Computed values

We ran DFT (LDA) on AlBiS3 (space group P3m1) and found that its calculated energy gap is 1.40 eV.

We ran LDA (VWN) on a sheet of 4H-PbI2 (space group P63mc) (2 layers) and found that its calculated energy gap is 2.28 eV. Measurements on PbI2 (P63mc) find an optical gap of 2.58 eV (nanostructure, 3 layers, 3 nm, 4 K, exciton photoluminescence peak wavelength).